{"compound": "zircon-type CrCaO4", "method": "PBEsol", "remark": "doubtful", "linear thermal expansion coefficient perpendicular to the c axis at room temperature [ppm/°C]": 5.038, "observed": "linear thermal expansion coefficient 20.6 10⁻⁶/K (powder, along c, 298 to 848 K, variable-temperature X-ray diffraction)"}